According to r2SCAN+rVV10, HfZrSi in P4/nmm has a volume of 19.0 Å³ per atom.

According to HSE06+D3(BJ), GaBiIn2S6 in Cm has a volume of 22.9 Å³ per atom.

At the LDA level, Ca$_{3}$InO in Pm$\bar{3}$m (at 4 GPa) shows a volume of 20.3 Å³ per atom.

According to LDA, Ag$_{2}$GaBSSe$_{3}$ in P1 has a volume of 19.8 Å³ per atom.

When C (R-3m) is measured, the volume is 8.74 Å³/atom (diffraction). At the GFN1-xTB (tight binding) level, rhombohedral graphite (carbon) in R$\bar{3}$m shows a volume of 8.6 Å³ per atom.

At the WC level, MgCd$_{2}$Te$_{3}$ in Cmc2$_{1}$ shows a volume of 34.3 Å³ per atom.

As measured, KZnF3 (Pm-3m) has a volume of 13.29 Å³/atom (diffraction). At the PBEsol level, perovskite potassium trifluorozincate in Pm$\bar{3}$m shows a volume of 13.3 Å³ per atom.

At the LDA level, SnRuBa2O6 in P4/mmm shows a volume of 13.0 Å³ per atom.